Calculated properties

Formula & Symmetry & Method & Mean atomic volume [Å³ per atom] & experimental value \\
\hline
beryllium chromate & P3$_1$21 & r2SCAN+rVV10 & 12.2 & - \\
K$_3$Zn$_4$InF$_{12}$ & Im$\bar{3}$m & r2SCAN+rVV10 & 13.2 & - \\
Na$_2$MgGeO$_4$ & C222$_1$ & HSE06 & 13.7 & - \\
Ti$_{20}$S$_{21}$ & Pmm2 & r2SCAN+rVV10 & 14.9 & - \\
MgScGaO$_4$ & P2/m & HSE06 & 11.2 & - \\
Hf2ON2 & Ibca & r2SCAN & 12.7 & - \\
HgMo$_3$Te$_6$ & R3m & r2SCAN+rVV10 & 26.3 & - \\
In9S8 & R3m & r2SCAN+rVV10 & 29.3 & - \\
bismuth selenoiodide & Pnma & rev-vdW-DF2 & 32.9 & volume 32.34 Å³/atom (293 K, diffraction) \\
Al$_2$WO$_6$ & Pbcn & r2SCAN+U & 9.5 & - \\
Co$_3$Al$_3$Si & R$\bar{3}$m & r2SCAN & 12.4 & - \\
RbSbO$_2$ & P3$_1$21 & r2SCAN & 19.5 & - \\